## lithium zinc orthophosphate (I-4, No. 82)
DFT-r2SCAN results
formation energy: -2.37 eV/atom

## disodium diselenide (P6_3/mmc, No. 194)
PET-OMAD-S (machine-learned potential) results
formation energy: -0.80 eV/atom
measured: formation enthalpy -193.9 kJ/mol (reaction calorimetry in liquid ammonia)

## InHBr (C2/m, No. 12)
DFT-PBEsol results
formation energy: -0.44 eV/atom

## YSc2In3Te6 (C2/m, No. 12)
DFT-r2SCAN results
formation energy: -1.06 eV/atom

## IrNiCu5 (Cm, No. 8)
DFT-HSE06 results
formation energy: 0.11 eV/atom

## FeCo3Ni8 (P-31m, No. 162)
GAM results
remark: doubtful: it includes the strain energy of another functional's geometry
formation energy: 0.00 eV/atom

## TaV3Co2 (Fmm2, No. 42)
DFT-HSE06 results
formation energy: 0.11 eV/atom

## CsLaIn2I6 (R3, No. 146)
PET-OMat-S (machine-learned potential) results
formation energy: -1.25 eV/atom

## Ba2Au6Ge3 (P-62m, No. 189)
PET-OMAD-S (machine-learned potential) results
formation energy: -0.44 eV/atom

## Cd2Zn3Se2Te3 (Cm, No. 8)
r2SCAN+D3(BJ) results
remark: doubtful: it includes the strain energy of another functional's geometry
formation energy: -0.62 eV/atom

## MgHf2C (R-3m, No. 166)
r2SCAN+SOC results
remark: doubtful: it includes the strain energy of another functional's geometry
formation energy: -0.58 eV/atom

## Ba4SSe3 (R-3m, No. 166)
DFT-PBEsol results
formation energy: -2.09 eV/atom

## Ti2HgBr4 (C2/m, No. 12)
MS0 results
remark: doubtful: it includes the strain energy of another functional's geometry
formation energy: -1.05 eV/atom

## La2CoPtGe4 (Amm2, No. 38)
DFT-HSE06 results
remark: doubtful: it includes the strain energy of another functional's geometry
formation energy: -0.83 eV/atom

## Sc2Zn (Pnma)
r2SCAN-L results
remark: doubtful: it includes the strain energy of another functional's geometry
formation energy: -0.28 eV/atom

## TiIr4Al5 (P4/mmm, No. 123)
DFT-HSE06 results
remark: doubtful: it includes the strain energy of another functional's geometry
formation energy: -1.02 eV/atom

## ScHf2Zr3N6 (C2/m)
vdW-DF-cx results
remark: doubtful: it includes the strain energy of another functional's geometry
formation energy: -2.26 eV/atom

## Pt3ZnPbSb (Amm2, No. 38)
BLYP results
remark: doubtful: it includes the strain energy of another functional's geometry
formation energy: -0.32 eV/atom

## Ca2Pd2Ga (C2/c)
BEEF-vdW results
remark: doubtful: it includes the strain energy of another functional's geometry
formation energy: -0.75 eV/atom

## Au2Zn3 (P-3m1)
PBEsol+D3(BJ) results
remark: doubtful: it includes the strain energy of another functional's geometry
formation energy: -0.11 eV/atom

## aluminium selenide (I4_1md, No. 109)
PBEsol+D3(BJ) results
remark: doubtful: it includes the strain energy of another functional's geometry
formation energy: -0.70 eV/atom
measured: Al2Se3 (phase not stated): formation enthalpy -135 kcal/mol (298 K)

## V2Se (P4/nmm, No. 129)
TM results
remark: doubtful: it includes the strain energy of another functional's geometry
formation energy: -0.51 eV/atom

## Cd3Al2GaAs3Se3 (Cm, No. 8)
PET-OMat-S (machine-learned potential) results
formation energy: -0.50 eV/atom

## In2Cu2Sn (C2/c, No. 15)
PET-MAD-S 1.6 (machine-learned potential) results
formation energy: 0.04 eV/atom